[HSE06@PBE] skippenite (Bi2Se2Te) (space group R-3m), sheet, 2 layers: calculated smallest valence-to-conduction band gap at the same k-point = 1.161 eV; vs expt.: bulk Bi2Se2Te (alloy, R-3m): band gap = 0.25 eV (ARPES at 10-80 K)
[DFT (PBEsol)] tetragonal Y2VPO8 (space group I-4m2): G_Hill = 56.11 GPa, Young's modulus (Voigt–Reuss–Hill average) = 148.6 GPa, highest phonon frequency at q = 0 for the cell used in the calculation = 1005 cm-1, excess enthalpy over a mechanical mixture of I41/amd YVO4 and I41/amd YPO4 = 5.854 meV/atom, ν_VRH = 0.324, polycrystalline longitudinal elastic wave velocity vl = 7.100 km s⁻¹